First-principles data

| Formula | Space group | Theory | Remark | Result | experimental value |
|---|---|---|---|---|---|
| C15 LaPt2 | - | rev-vdW-DF2 | - | atomic volume 19.9 Å³ per atom | volume = 19.43 Å³/atom (diffraction) |
| CaSnO3 | Pnma | PBE0 | - | atomic volume 12.3 Å³ per atom | volume = 12.42 Å³/atom (diffraction) |
| TlHgCl3 | Pnma | vdW-DF-cx | - | atomic volume 27.0 Å³ per atom | - |
| Li2TiGeO5 | P4/nmm | PBE+D3 | - | E_form -2.38 eV/atom | - |
| monazite-type SrSeO4 | - | BEEF-vdW | - | atomic volume 15.6 Å³ per atom | volume = 14.52 Å³/atom (diffraction) |
| Cr2AlC MAX phase | P63/mmc | vdW-DF3-opt2 | - | E_form -0.21 eV/atom | - |
| kyawthuite (BiSbO4) | - | vdW-DF3-opt2 | without LO-TO splitting | highest phonon wavenumber at q = 0 (without LO–TO splitting) 716 cm⁻¹ | highest zone-centre phonon = 783 cm⁻¹ (powder, Raman) |
| beta-UO3 | - | MS2 | - | E_form -2.90 eV/atom | formation enthalpy = -1220 kJ/mol (β) |